Calculated properties

GGA-PBEsol gives Mg2ZnO3 [P2/m] a unit-cell parameter a of 5.181 angstrom, a unit cell dimension b of 2.996 angstrom, a length of lattice vector c of 7.327 angstrom, a mass per unit volume of 4.731 g cm⁻³, an average nearest-neighbour interatomic distance of 2.103 angstrom and a β angle of the conventional unit cell of 90.04 degrees. r²SCAN gives rhombohedral TaWMoCo9 intermetallic [R3m, rhombohedral] a unit-cell parameter a of 5.064 angstrom and a length of lattice vector c of 18.38 angstrom. r²SCAN predicts that rhombohedral LiIrF6 (lithium iridium fluoride) [R-3, rhombohedral] (remark: doubtful) has a unit-cell parameter a of 4.985 angstrom. Measurements on it find a = 5.061, c = 13.626 Å (299 K, synchrotron powder XRD). r²SCAN predicts that ZrGa2Al [I-4m2] has a unit-cell parameter a of 3.887 angstrom and a length of lattice vector c of 9.139 angstrom. r²SCAN gives vanadium replacing Ti (site 1 of 4) in tetragonal Ti4ZnAl11 intermetallic [P4mm, tetragonal] (12.5% V) a unit-cell parameter a of 3.872 angstrom, a length of lattice vector c of 16.38 angstrom, an average distance from the dopant site to its 12 nearest neighbors of 2.786 angstrom and a relative variation of the volume per atom of -0.909 %. r²SCAN gives triclinic Cd6S4SeTe [P1, triclinic] a unit-cell parameter a of 4.269 angstrom, a unit cell dimension b of 7.378 angstrom and a length of lattice vector c of 11.28 angstrom. r²SCAN gives Lu substituting for Ti in Ti3Sn [Pm-3m] (1 in 24) a unit-cell parameter a of 4.176 angstrom, an average distance from the dopant site to its 12 nearest neighbors of 3.025 angstrom and a relative variation of the volume per atom of 1.546 %. GGA-PBEsol gives orthorhombic YGa4Al intermetallic [Pmma, orthorhombic] a unit-cell parameter a of 6.017 angstrom, a unit cell dimension b of 4.143 angstrom and a length of lattice vector c of 8.737 angstrom. r²SCAN gives N replacing P (site 1 of 2) in trigonal In6P2As3Sb [P3m1, trigonal] (1 in 6) a unit-cell parameter a of 3.954 angstrom, a length of lattice vector c of 20.05 angstrom, an average distance from the dopant site to its 6 nearest neighbors of 2.499 angstrom and a relative variation of the volume per atom of -2.035 %. r²SCAN predicts that Al substituting for Pt in YPt2Pd [P4/mmm] (1 in 16) has a unit-cell parameter a of 4.061 angstrom, a length of lattice vector c of 4.176 angstrom, an average distance from the dopant site to its 12 nearest neighbors of 2.883 angstrom and a relative variation of the volume per atom of 0.185 %. r²SCAN gives Zn replacing Au (next to 10 Mg) in tetragonal Mg5Au3 intermetallic [I4/mcm, tetragonal] (16.7% Zn) a unit-cell parameter a of 10.60 angstrom, a length of lattice vector c of 5.364 angstrom, an average distance from the dopant site to its 10 nearest neighbors of 2.939 angstrom and a relative variation of the volume per atom of 0.528 %. GGA-PBEsol predicts that orthorhombic MnFe3Ni8 intermetallic [F222, orthorhombic] has a unit-cell parameter a of 4.929 angstrom, a unit cell dimension b of 7.053 angstrom and a length of lattice vector c of 14.86 angstrom. HSE predicts that Zr substituting for Al (site 2 of 2) in CaAl2O4 [P21/m] (1 in 8) has a unit-cell parameter a of 5.665 angstrom, a unit cell dimension b of 3.867 angstrom, a length of lattice vector c of 7.111 angstrom, an average distance from the dopant site to its 6 nearest neighbors of 2.096 angstrom and a relative variation of the volume per atom of 5.876 %. r²SCAN gives Cs replacing Rb in tetragonal RbCaH2F [P4/mmm, tetragonal] (1 in 6) a unit-cell parameter a of 4.504 angstrom, a length of lattice vector c of 4.492 angstrom, an average distance from the dopant site to its 12 nearest neighbors of 3.215 angstrom and a relative variation of the volume per atom of 0.946 %. r²SCAN predicts that Sr2PdAg [P21/m] has a unit-cell parameter a of 6.253 angstrom, a unit cell dimension b of 4.626 angstrom and a length of lattice vector c of 8.639 angstrom. r²SCAN gives In7GaP6As2 [P3m1] a unit-cell parameter a of 4.162 angstrom and a length of lattice vector c of 27.43 angstrom. r²SCAN gives trigonal HfZrCTe [P-3m1, trigonal] a unit-cell parameter a of 3.541 angstrom and a length of lattice vector c of 13.18 angstrom. r²SCAN gives tetragonal Ti4In2C (titanium indium carbide) [I4_1/amd, tetragonal] a unit-cell parameter a of 4.202 angstrom and a length of lattice vector c of 25.83 angstrom. r²SCAN predicts that monoclinic SnWO5 (tin tungsten oxide) [C2, monoclinic] has a unit-cell parameter a of 12.73 angstrom, a unit cell dimension b of 4.845 angstrom and a length of lattice vector c of 5.563 angstrom. r²SCAN gives Re replacing Ta (site 2 of 2) in orthorhombic Ta3N5 (tantalum nitride) [Cmcm, orthorhombic] (1 in 18) a unit-cell parameter a of 3.860 angstrom, a unit cell dimension b of 10.26 angstrom, a length of lattice vector c of 10.30 angstrom, an average distance from the dopant site to its 6 nearest neighbors of 2.072 angstrom and a relative variation of the volume per atom of -0.265 %. GGA-PBEsol gives Bi replacing Sn (site 2 of 3) in triclinic Pb2Sn3HgS6 (lead tin mercury sulfide) [P1, triclinic] (1 in 9) a unit-cell parameter a of 4.073 angstrom, a unit cell dimension b of 8.175 angstrom, a length of lattice vector c of 9.177 angstrom, an average distance from the dopant site to its 6 nearest neighbors of 2.827 angstrom and a relative variation of the volume per atom of -0.252 %. r²SCAN gives vanadium replacing Ti in trigonal Hf2TiSiC4 [P3m1, trigonal] (1 in 4) a unit-cell parameter a of 3.394 angstrom, a length of lattice vector c of 10.97 angstrom, an average distance from the dopant site to its 4 nearest neighbors of 1.937 angstrom and a relative variation of the volume per atom of -0.993 %. r²SCAN predicts that In replacing Pd (4-fold site) in hexagonal ZrPd6Si4 (zirconium palladium silicide) [P-6m2, hexagonal] (1 in 18) has a unit-cell parameter a of 7.169 angstrom, a length of lattice vector c of 3.757 angstrom, an average distance from the dopant site to its 4 nearest neighbors of 2.623 angstrom and a relative variation of the volume per atom of 1.706 %. r²SCAN gives Na replacing Ge in tetragonal MnGaGe (manganese gallium germanide) [P4/nmm, tetragonal] (1 in 8) a unit-cell parameter a of 4.059 angstrom, a length of lattice vector c of 5.959 angstrom, an average distance from the dopant site to its 9 nearest neighbors of 2.873 angstrom and a relative variation of the volume per atom of 2.680 %. r²SCAN gives MoCo5 [P-62m] (remark: doubtful) a unit-cell parameter a of 4.374 angstrom, a length of lattice vector c of 4.101 angstrom, a mass per unit volume of 9.547 g cm⁻³, an average nearest-neighbour interatomic distance of 2.486 angstrom and a shortest interatomic distance of 2.465 angstrom. r²SCAN predicts that S replacing Cl in cubic Sn2F3Cl [P2_13, cubic] (1 in 4) has a unit-cell parameter a of 7.753 angstrom, an average distance from the dopant site to its 15 nearest neighbors of 3.202 angstrom and a relative variation of the volume per atom of -2.839 %. r²SCAN gives tetragonal MgMnP (magnesium manganese phosphide) [P4/nmm, tetragonal] a unit-cell parameter a of 3.711 angstrom, a length of lattice vector c of 6.335 angstrom, a mass per unit volume of 4.196 g cm⁻³, an average nearest-neighbour interatomic distance of 2.484 angstrom and a shortest interatomic distance of 2.413 angstrom. r²SCAN gives orthorhombic Rh5GaS8 (rhodium gallium sulfide) [F222, orthorhombic] a unit-cell parameter a of 9.423 angstrom, a unit cell dimension b of 10.10 angstrom and a length of lattice vector c of 10.10 angstrom. r²SCAN predicts that In substituting for Sn (site 2 of 5) in Sn5Ge8Si [Cm] (1 in 15) has a unit-cell parameter a of 7.326 angstrom, a unit cell dimension b of 4.227 angstrom, a length of lattice vector c of 24.42 angstrom, an average distance from the dopant site to its 4 nearest neighbors of 2.602 angstrom and a relative variation of the volume per atom of -0.061 %. r²SCAN gives D88 Zr5Si3 a unit-cell parameter a of 7.995 angstrom and a length of lattice vector c of 5.572 angstrom. Measurements on it find a = 7.89, c = 5.55 Å. r²SCAN gives tetragonal PtAuCuIn intermetallic [I-4m2, tetragonal] a unit-cell parameter a of 4.014 angstrom and a length of lattice vector c of 7.969 angstrom. GGA-PBEsol gives TaNbRu5Co [P4/mmm] a unit-cell parameter a of 3.826 angstrom and a length of lattice vector c of 7.580 angstrom.